Calculations on TiSnSe4 (Imma) with GGA-PBEsol yield a volume of 24.1 Å^3/atom.
With GGA-PBE, we obtain for L12 TiPt3 (Pm-3m) (remark: doubtful) an average DOS within approximately ±0.2 eV of the Fermi level of 0.388 states/eV per atom, an average Fermi velocity of 2.536 10⁵ m/s and a directionally averaged resistivity–mean free path product of 38.76 10⁻¹⁶ Ω m².
With vdW-DF-cx, we obtain for MoSTe (R3m) a volume of 20.8 Å^3/atom.
Calculations on L12 Fe3Ni (Pm-3m) (constrained to the Fe3Ga lattice) with MS2 yield a magnetic moment per atom of 2.20 Bohr magnetons per atom.
With SCAN, we obtain for a 2D slab of HfSn3S4Se4 (remark: doubtful) an electron affinity (EA) of 5.81 eV.
With r²SCAN, we obtain for zinc blende tungsten monocarbide a volume of 12.8 Å^3/atom. When WC (P-6m2) is measured, the volume is 10.32 Å³/atom (diffraction).
Calculations on Al2Cu (P-3m1) (under biaxial strain of +4.5% in the (11-20) plane) with GGA-PBEsol yield a softest optical mode frequency at q = 0 (negative if unstable) of 128.0 cm-1.
With HSE, we obtain for TlNbO4 (Cmmm) a computed min. direct gap of 2.871 eV.
Calculations on stannite-type Cu2CdSiTe4 (+2.4% axial strain along [110] at fixed cross-section) with GGA-PBEsol yield a computed min. direct gap of 0.218 eV.
With LDA, we obtain for Al5GaN6 (P31m) (-4.5% axial strain along [0001] at fixed cross-section) an energy difference ΔE with respect to the unstrained lattice of 25.04 meV/atom and a σ (uniaxial, tension positive) of -17.08 GPa.
Calculations on rock salt indium mononitride with GGA-PBE yield a Poisson's ratio (Voigt–Reuss–Hill average) of 0.243, an aggregate compressional wave velocity VP of 5.816 km s⁻¹, a shear sound speed (polycrystalline) of 3.389 km s⁻¹ and a Debye temperature from elastic constants of 472.5 K. Measurements on InN (wurtzite, P63mc) find a Debye temperature of 660 K (calorimetric, calorimetry).
With GGA-PBEsol, we obtain for cubic perovskite barium zirconium oxide (P = 5 GPa) (remark: without LO-TO splitting) a highest Γ-point phonon frequency of 529 cm-1. Measurements on BaZrO3 (cubic perovskite, Pm-3m) at ambient pressure find a highest zone-centre phonon of 516 cm⁻¹ (single crystal, infrared reflectivity with Kramers-Kronig analysis).
With GFN1-xTB (tight binding), we obtain for GeSi4C5 (R3m) (constrained to the SnSi4C5 lattice) an average electron effective mass of 0.48 m₀.
Calculations on GaAl2 (P-3m1) (sheared by +4.5% between the [1-100] and [0001] axes) with GGA-PBEsol yield an average DOS within approximately ±0.2 eV of the Fermi level of 0.384 states/eV per atom, an energy difference ΔE with respect to the unstrained lattice of 0.803 meV/atom and a σ_shear of 0.200 GPa.
Calculations on TlGaPAs (Pmm2) (+1.5% (001) biaxial strain, out-of-plane dimension fixed) with GGA-PBEsol (remark: without LO-TO splitting) yield a highest Γ-point phonon frequency of 294 cm-1.
Calculations on Ti2Pd3 (Cmcm) with r²SCAN (remark: doubtful: the average over energy may be far from the value at the Fermi level itself, and can even change the other way) yield an average DOS within approximately ±0.4 eV of the Fermi level of 0.770 states/eV per atom.